With PET-OMAD-S+D3(BJ) (machine-learned potential), we obtain for MgHgZnS3 (P3m1, no. 156) an atomic volume of 21.6 Å3/atom. With PET-OMat-S (machine-learned potential), we obtain for TiAg6Al6 (Immm, no. 71) a bulk modulus of 86 GPa. With PBEsol+DMFT, we obtain for Ca2CrNbO6 (C2/m, no. 12) a maximum PM-phase persistent d-shell moment of 2.890 μB and a largest unscreened (instantaneous) d-shell local moment of 3.042 μB. With MS-PBEl, we obtain for Sr2CoPd3Al4 (P-4m2, no. 115) (at the lattice parameters of Sr2CoPd3Ga4) a net magnetization of 0.07 μ_B/atom. Calculations on MgCd2ZnTe4 (R3m, no. 160) with DFT-PBEsol yield a length of lattice vector a of 4.503 Å, a c of 88.62 Å, a density of 5.281 g/cm³ and an average nearest-neighbor distance of 2.737 Å. With DFT-PBEsol, we obtain for Ta2TiBi (Cmcm, no. 63) (at the lattice parameters of Hf2TiBi) an average nearest-neighbor distance of 2.926 Å and an average nearest-neighbor distance at the 12-coordinate Ta site of 3.008 Å. With DFT (LDA), we obtain for C4H5BrN2O (P-1, no. 2) (external pressure of 3 GPa) a hole conductivity effective mass (directional harmonic mean) of 2.392 mₑ. Calculations on V3IrN (Pm-3m) with MACE-MPA-0 (machine-learned potential) (remark: without LO-TO splitting) yield a highest phonon wavenumber at q = 0 (without LO–TO splitting) of 519 cm^-1. Calculations on LuSbO4 (P2/c, no. 13) with DFT-r2SCAN yield an atomic volume of 12.5 Å3/atom. With DFT-HSE06, we obtain for WFe3Si2 (P4/mmm, no. 123) a theoretical electronic band gap of 0.00 eV. With DFT-PBEsol, we obtain for V2Fe3Al (P4/mmm) a length of lattice vector a of 2.833 Å, a c of 8.478 Å, a density of 7.232 g/cm³ and an average nearest-neighbor distance of 2.426 Å. With DFT-HSE06, we obtain for SrY2S3 (P-3m1, no. 164) (relaxed from P-3m1 polymorph 2) a DOS within ~0.2 eV of E_F of 0.245 states/eV per atom. Calculations on As8Te3 (R-3m, no. 166) (ε_biax = -1.5% in the (0001) plane) with r2SCAN+D3(BJ) yield a length of lattice vector a of 3.824 Å, a c of 62.65 Å, a density of 6.166 g/cm³, an average nearest-neighbor distance of 2.659 Å, a distance from tellurium to the closest atom in its first coordination shell of 2.766 Å and a distance from tellurium to the furthest atom in its first coordination sphere of 2.932 Å. With rev-vdW-DF2, we obtain for Mo3PtS7Te (Pm) (-1.2% uniaxial strain along [100]) a theoretical electronic band gap of 0.00 eV. With rMS-RPBEl, we obtain for SrMnAlIn2 (P4/mmm, no. 123) (remark: not the ground state; doubtful) an atomic volume of 24.1 Å3/atom. With HSE06+BSE, we obtain for zircon-type hafnium orthosilicate a lowest direct exciton binding energy of 1.024 eV, an energy of the first bright exciton of 6.606 eV and a refractive index at 589 nm including excitonic effects of 2.018. Calculations on Sn4ZnTe5 (I4, no. 79) with PET-OMAD-S (machine-learned potential) yield a bulk modulus of 40 GPa. Calculations on stannite Ag2ZnSiSe4 (I-42m) (-0.5% biaxial strain in the (001) plane) with DFT-r2SCAN yield an E_strained − E_unstrained of 0.254 meV/atom and a half-trace of the in-plane stress tensor (compression negative) of -0.317 GPa. With DFT-PBEsol, we obtain for Ba2SrTi3O9 (Cm, no. 8) ([001]–[100] shear strain: +3%) an electron band mass of 0.80 mₑ. Calculations on Ag2InGaO4 (P-3m1) with DFT-r2SCAN yield a theoretical electronic band gap of 0.82 eV. With DFT-r2SCAN, we obtain for K2ZnSnSe4 (I-42m) a bulk modulus of 25 GPa. Calculations on TiIrRhIn (I-4m2, no. 119) with DFT-PBEsol (remark: without LO-TO splitting) yield a highest phonon wavenumber at q = 0 (without LO–TO splitting) of 242 cm^-1. Calculations on Y2Ni4AlSi3 (P-4m2, no. 115) (ε_biax = +0.8% in the (001) plane) with DFT-r2SCAN yield a length of lattice vector a of 3.980 Å, a c of 9.519 Å, a density of 5.768 g/cm³, an average nearest-neighbor distance of 2.458 Å, a distance from nickel to the closest atom in its first coordination shell of 2.281 Å and a distance from nickel to the furthest atom in its first coordination sphere of 2.366 Å. Calculations on Pd2In3 (P-3m1, no. 164) (ε_biax = -1% in the (10-10) plane) with DFT-r2SCAN (remark: doubtful) yield an E_strained − E_unstrained of 2.388 meV/atom. Calculations on RuNi2Cu3 (Pm, no. 6) (ε_biax = -1% in the (010) plane) with DFT-r2SCAN yield a theoretical electronic band gap of 0.00 eV. Calculations on Sn3Zn4SeTe6 (C2/m, no. 12) with DFT-r2SCAN yield a formation enthalpy of -0.25 eV per atom. Calculations on ZrIr2SiGe (I4mm, no. 107) with DFT-PBEsol yield an atomic volume of 15.8 Å3/atom. Measurements on MnB2 (P6/mmm) find a saturation moment per atom of 0.0833 μB (AlB2 type, bulk magnetic measurements). With PBEsol+SOC, we obtain for AlB2-type manganese diboride a net magnetization of 0.00 μ_B/atom. Calculations on sulvanite (Cu3VS4) with DD-r2SCANH yield a theoretical smallest valence-to-conduction band gap at the same k-point of 2.458 eV. With r2SCAN+D3(BJ), we obtain for C16H12N8Te2 (P-1, no. 2) an atomic volume of 11.2 Å3/atom. Calculations on Cs2H2SSe (P-1, no. 2) with DFT-PBEsol (remark: doubtful) yield a hole conductivity effective mass (directional harmonic mean) of 1.005 mₑ. In experiments on FePt (P4/mmm), the ordered moment is 2.8 μB (for Fe, by neutron diffraction, on a bulk sample). Calculations on L10 FePt (P4/mmm) (+4.5% shear strain between [110] and [001]) with r2SCAN+SOC yield a DOS within ~0.2 eV of E_F of 0.625 states/eV per atom, a largest single-site spin moment (m_max) of 3.237 μB and a largest absolute orbital contribution to an atom's magnetic moment of 0.065 μB.